With DFT-HSE06, we obtain for ilmenite AgSbO<sub>3</sub> a calculated bandgap energy of 1.8 eV. When it is measured, the optical gap is 2.5 eV (at room temperature, by spectroscopic ellipsometry, on a pressed pellet).
Calculations on KTeO<sub>2</sub>F in Cm with DFT-HSE06 yield a calculated bandgap energy of 4.1 eV.
With DFT-HSE06, we obtain for LaCN<sub>2</sub>F in Pmmm a calculated bandgap energy of 4.3 eV.
With r²SCAN+rVV10, we obtain for Rb<sub>2</sub>TeSe<sub>2</sub> in Cmc2<sub>1</sub> a calculated bandgap energy of 1.0 eV.
With DFT-HSE06, we obtain for Rb2KScBr6 in Fm-3m a calculated bandgap energy of 4.7 eV.
Calculations on GaLiH<sub>4</sub> in I4<sub>1</sub>/a with DFT-HSE06 yield a calculated bandgap energy of 4.8 eV.
With DFT-HSE06, we obtain for AlLiO<sub>2</sub> in I4<sub>1</sub>/amd a calculated bandgap energy of 8.2 eV.
Calculations on IrThB in P2<sub>1</sub>3 with DFT-r2SCAN yield a calculated bandgap energy of 0.0 eV.
Calculations on TiNa<sub>2</sub>Se<sub>2</sub>S in Imm2 with DFT-HSE06 yield a calculated bandgap energy of 2.2 eV.
With DFT-HSE06, we obtain for NiAsP in Cc a calculated bandgap energy of 1.2 eV.
Calculations on SrS<sub>2</sub>C<sub>2</sub>N<sub>2</sub> in C2/m with DFT-HSE06 yield a calculated bandgap energy of 4.5 eV.
Calculations on Sn<sub>2</sub>BF<sub>4</sub>Cl<sub>3</sub> in P31m with vdW-DF2 yield a calculated bandgap energy of 2.9 eV.